Simulation summary

Sr₂RuH₅ (I4mm) was studied in r2SCAN, where its net moment equals 0.12 μB per atom.
Within an independent-particle absorption spectrum (r2SCAN, shifted to HSE06's gap), LiBaYTe₃ (Cmcm) (gap: HSE06, wavelength: 589, thickness: 500) is found to have a theoretical height of the onset of absorption above the band gap of 0.63 eV, a refractive index at 589 nm of 2.93 and a birefringence at 589 nm of 0.211.
Within PBEsol, LiPt₂In (P4/mmm) is found to have a theoretical band gap of 0.00 eV.
Within the Wannier-Mott model (on r2SCAN's masses and permittivity), K₂HgSnS₄ (I4̄2m) is found to have a binding energy of the exciton by the Wannier-Mott model of 0.153 eV and a radius of the exciton by the Wannier-Mott model of 9.8 Å.
YbCoGa5 (P4/mmm) was studied in phonons alone in PBEsol, at 300 K, where its mean free path of electrons at 300 K equals 12.1 nm.
In experiments on NaCuSe (P4/nmm), the volume is 19.11 Å³/atom (diffraction). Within a learned potential, at 300 K with vibrations, on a structure that the potential relaxed and DFT didn't, NaCuSe (P4/nmm) is found to have a volume at 300 K with vibrations by a learned potential of 19.03 Å³ per atom.
Within r2SCAN, Pd5Al3 (Pbam) is found to have a net moment of 0.00 μB per atom.
Within r2SCAN+rVV10, rubidium metaarsenite (RbAsO₂) (Pbcm) is found to have a net moment of 0.00 μB per atom.
ZrCBr (C2/m) was studied in r2SCAN+rVV10, where its volume equals 18.8 Å³ per atom.
ZrMoP (P6̄2m) was studied in r2SCAN, where its plasma energy in r2SCAN equals 2.42 eV, its resistivity at 300 K of a square wire 8 nm wide in r2SCAN equals 50.5 μΩ cm, its phonon-limited resistivity at 77 K by Ziman's formula in r2SCAN equals 5.63 μΩ cm, its rise of the phonon-limited resistivity with temperature at 300 K in r2SCAN equals 0.39 % per K, its Drude lifetime of the electrons at 300 K equals 15.7 fs and its ratio of the highest to the lowest resistivity by direction in r2SCAN equals 2.24.
BaIn2W2O8 (R-3m) was studied in HSE06, where its theoretical least direct gap equals 2.90 eV.
SrPbHf₂O₆ (Imm2) was studied in HSE06, where its theoretical least direct gap equals 4.85 eV, its density equals 8.99 g/cm³ and its energy above competing phases equals 24 meV/atom.
Ti₂CSb (P6₃/mmc) was studied in r2SCAN, where its plasma energy in r2SCAN equals 4.89 eV, its resistivity at 300 K of a square wire 8 nm wide in r2SCAN equals 31.0 μΩ cm, its phonon-limited resistivity at 77 K by Ziman's formula in r2SCAN equals 3.70 μΩ cm, its rise of the phonon-limited resistivity with temperature at 300 K in r2SCAN equals 0.393 % per K, its Drude lifetime of the electrons at 300 K in r2SCAN equals 7.5 fs and its ratio of the highest to the lowest resistivity by direction equals 2.07.
Na2Ca2NCl3 (R-3m) was studied in r2SCAN, where its volume equals 20.1 Å³ per atom.
Within r2SCAN, MoRuGe (F4̄3m) is found to have a volume of 16.7 Å³ per atom.
Within PBEsol, LiPdH (P-6m2) is found to have a net moment of 0.00 μB per atom.